Task: estimate the GGA-PBEsol result for Ba5Ga6 (space group P-6m2).
Answer: volume 29.2 Å³ per atom

Task: estimate the PET-OMAD-S+D3(BJ) (machine-learned potential) result for Nb3TeI7 (space group P3m1) (-1.6% uniaxial strain parallel to [11-20]).
Answer: energy relative to the unstrained cell 2.104 meV/atom and uniaxial stress, positive in tension -1.428 GPa

Task: estimate the GGA-PBEsol result for ScIn3S6 (space group R-3).
Answer: hole mass (harmonic mean over directions) 0.877 m_e

Task: estimate the DFT-LDA result for wurtzite gallium arsenide (+3% (11-20) biaxial strain).
Answer: calculated band gap 0.00 eV
Experimentally, unstrained GaAs (cubic, F-43m) has a band gap of 1.42 eV (direct).

Q: What does HSE06 hybrid DFT give for Ca3LuNP2 (space group Immm)?
A: The calculated smallest direct gap is 1.533 eV.

Task: estimate the r²SCAN+D3(BJ) result for C7H7N5O2S (space group P-1) (at 3 GPa).
Answer: longest distance from H to its first shell of neighbours 1.082 Å and change in volume -13.09 %

Task: estimate the GGA-PBEsol result for C15 NbCo2 (uniaxial ε_[001] = +3%, ε_⊥ = 0).
Answer: density of states within about 0.2 eV of the Fermi level 1.627 states/eV per atom, energy relative to the unstrained cell 13.00 meV/atom and uniaxial stress, positive in tension 10.88 GPa

Q: What does PET-OMat-S (machine-learned potential) give for NaLaCu2I6 (space group R-3)?
A: The bulk modulus is 15 GPa.

Task: estimate the LAK result for B2Al2P3Sb (space group Cm) (remark: doubtful: it includes the strain energy of another functional's geometry).
Answer: energy of formation -0.23 eV per atom

Q: What does GGA-PBEsol give for manganese tetraboride (MnB4) (space group Pnnm) (+1.5% uniaxial strain parallel to [100])?
A: The net moment is 0.10 μB per atom.

Q: What does GGA-PBEsol give for Mn6SiGeC2 (space group I-42m) (+2% (001) biaxial strain) (remark: doubtful)?
A: The net moment is 0.18 μB per atom.

Task: estimate the DFT-LDA result for Fe2Pt3Pd7 (space group C2/m) (+5.4% shear strain between [010] and [100]).
Answer: density of states within about 0.4 eV of the Fermi level 1.130 states/eV per atom, spin polarisation near the Fermi level -23.06 % and largest spin moment on one atom 3.133 μB

Q: What does PET-MAD-S 1.6 (machine-learned potential) give for NaAg3HfS4 (space group Imm2)?
A: The highest zone-centre vibration of the computed cell is 357.6 cm⁻¹ and the energy relative to the P-43m order is 37.30 meV/atom.

Q: What does HSE06+D3 give for Ga2SeS (space group R3m) (R3m order with 50% unlike pairs)?
A: The calculated band gap is 2.22 eV.

Q: What does MACE-MPA-0 (machine-learned potential) give for MgZn4Se2Te3 (space group R3m) (+2% uniaxial strain parallel to [11-20])?
A: The volume is 28.5 Å³ per atom.

Q: What does GGA-PBEsol give for LiHfPtGa (space group F-43m) (remark: doubtful: two programs disagree under PBEsol)?
A: The extinction coefficient at 589 nm is 0.633, the refractive index at 193 nm is 1.398 and the extinction coefficient at 193 nm is 2.986.

Q: What does r²SCAN+D3(BJ) give for TaTiVZrS8 (space group P2/m)?
A: The volume is 20.0 Å³ per atom.

Q: What does PET-OMat-S (machine-learned potential) give for YCo2P2 (space group P4/nmm)?
A: The lowest optical phonon at the zone centre (negative if imaginary) is 122.5 cm⁻¹.

Task: estimate the r2SCAN meta-GGA result for LaYO3 (space group R-3) (R-3 order with 61% unlike pairs).
Answer: volume 16.0 Å³ per atom

Q: What does HSE06 hybrid DFT give for vysotskite (palladium sulfide)?
A: The lattice constant a is 6.448 Å, the lattice constant c is 6.614 Å, the density is 6.690 g/cm³, the mean distance to the nearest neighbour is 2.326 Å, the shortest distance from Pd to its first shell of neighbours is 2.314 Å and the longest distance from Pd to its first shell of neighbours is 2.348 Å.
As measured, it has a = 6.43, c = 6.63 Å (tetragonal) and a density of 6.7 g/cm³ (300 K).

Q: What does rVV10 give for Hf2Zr4CoSn2 (space group Amm2)?
A: The density of states within about 0.2 eV of the Fermi level is 0.988 states/eV per atom.

Task: estimate the r²SCAN+rVV10 result for Nb3Co4Ge2Si2 (space group Immm).
Answer: density of states within about 0.4 eV of the Fermi level 0.553 states/eV per atom

Q: What does HISS give for In5SiS4 (space group I4/m)?
A: The calculated band gap is 0.00 eV.

Task: estimate the r2SCAN meta-GGA result for Cd3SeTe2 (space group P-3m1) (fixed Sn3SeTe2 cell).
Answer: density of states within about 0.4 eV of the Fermi level 0.365 states/eV per atom

Task: estimate the PET-MAD-S 1.6 (machine-learned potential) result for Ag2SbAsSe4 (space group Imma).
Answer: energy of formation -0.14 eV per atom

Task: estimate the HSE06 hybrid DFT result for Ga2B2P3Sb (space group R3m) (+3% (0001) biaxial strain).
Answer: volume 18.4 Å³ per atom

Q: What does MACE-MPA-0 (machine-learned potential) give for a nanosheet of thallium fluoride (TlF) (remark: doubtful: it relaxed to a cell whose proportions differ from the given one's by over 8%)?
A: The mean in-plane Young's modulus of the sheet is 15.13 N/m.

Q: What does SCAN give for Ta2MnIn (space group P4/mmm)?
A: The calculated band gap is 0.00 eV.

Task: estimate the r2SCAN meta-GGA result for In3AlN3As (space group Pm) (+1.2% (100) biaxial strain).
Answer: longest distance from As to its first shell of neighbours 2.591 Å and strain normal to the (100) plane -0.762 %

Task: estimate the DFT-LDA result for LiNbO3-type TiMnO3 (-2.4% (0001) biaxial strain).
Answer: largest spin moment on one atom 4.465 μB
When unstrained TiMnO3 (R3c) is measured, the ordered moment is 3.9 μB (for Mn, 2 K, neutron diffraction).

Task: estimate the AM05 result for ordered Hf0.25Zr0.75O2 (space group C2/m) (remark: doubtful).
Answer: mean electron mass 0.77 electron masses

Q: What does r²SCAN+rVV10 give for Ba2TiSnS6 (space group P4mm) (-2.4% biaxial strain in (001), no Poisson relaxation)?
A: The density of states within about 0.2 eV of the Fermi level is 0.185 states/eV per atom.